## Mn2SbBi in P-6m2
DFT-PBE results
calculated band gap: 0.00 eV

## IrCu in P-6m2, no. 187, lattice fixed to that of CoCu
DFT-PBE results
mean distance to the nearest neighbour: 2.496 Å
mean distance from the Ir site to its 12 nearest neighbours: 2.531 Å

## SrAl2SnO6 in I-42m, no. 121
DFT (r2SCAN) results
hole mass (harmonic mean over directions): 1.271 m_e

## ordered InP0.5As0.5 in P-4m2, no. 115, under uniaxial strain of +2% in the [100] direction
PBE+D3 results
remark: doubtful: so small a gap may close between the k-points
calculated band gap: 0.03 eV

## Sc2InAl3N6 in Cm, -4.5% biaxial strain in the (001) plane
DFT (r2SCAN) results
calculated smallest direct gap: 2.350 eV

## FeAg7As4 in C2/c, no. 15
DFT-PBE results
lattice constant a: 13.90 Å
lattice constant b: 6.222 Å
lattice constant c: 12.45 Å
β of the conventional cell: 116.6 °

## NaAlSi in P4/nmm, no. 129
WC results
volume: 20.7 Å³ per atom
expt.: volume = 21.03 Å³/atom (diffraction)

## rhombohedral SbI3
DFT (r2SCAN) results
calculated band gap: 2.23 eV
expt.: band gap = 2.3 eV